Computed values

SevenNet-l3i5 (machine-learned potential) predicts that VPb3 (space group #223) (remark: without LO-TO splitting) has a highest zone-center phonon frequency of 136 cm-1. r2SCAN meta-GGA predicts that InGaP2 (space group P3m1) (+2.4% biaxial strain in the (0001) plane) (remark: without LO-TO splitting) has a highest zone-center phonon frequency of 350 cm-1. In the lab, unstrained InGaP2 (alloy, F-43m) shows a highest zone-centre phonon of 372 cm⁻¹ (infrared transmission). PET-OMAD-S (machine-learned potential) predicts that Ag3In3AuSb (space group #25) (remark: without LO-TO splitting) has a highest zone-center phonon frequency of 150 cm-1. DFT (PBEsol) gives rock-salt RbF (space group Fm-3m) (remark: without LO-TO splitting) a highest zone-center phonon frequency of 147 cm-1. In the lab, it shows a highest zone-centre phonon of 156 cm⁻¹ (far-infrared reflection). r2SCAN meta-GGA predicts that BaCd2P2 (space group #164) (remark: without LO-TO splitting) has a highest zone-center phonon frequency of 258 cm-1. Experimentally, BaCd2P2 (P-3m1) has a highest zone-centre phonon of 262 cm⁻¹ (powder, Raman). MACE-MPA-0 (machine-learned potential) predicts that rock-salt NaF (under uniaxial strain of +2% in the [110] direction, other dimensions fixed) (remark: without LO-TO splitting) has a highest zone-center phonon frequency of 205 cm-1. Experiment gives unstrained NaF (Fm-3m) a highest zone-centre phonon of 250.5 cm⁻¹. DFT-LDA gives graphite (C) (space group P63/mmc) (remark: without LO-TO splitting) a highest zone-center phonon frequency of 1612 cm-1. In the lab, C (P63/mmc) shows a highest zone-centre phonon of 1588 cm⁻¹ (hexagonal graphite, infrared spectroscopy). SevenNet-l3i5 (machine-learned potential) predicts that Cs2Pt3S2Se2 (space group #42) (+1.5% [100] uniaxial strain) (remark: without LO-TO splitting) has a highest zone-center phonon frequency of 306 cm-1.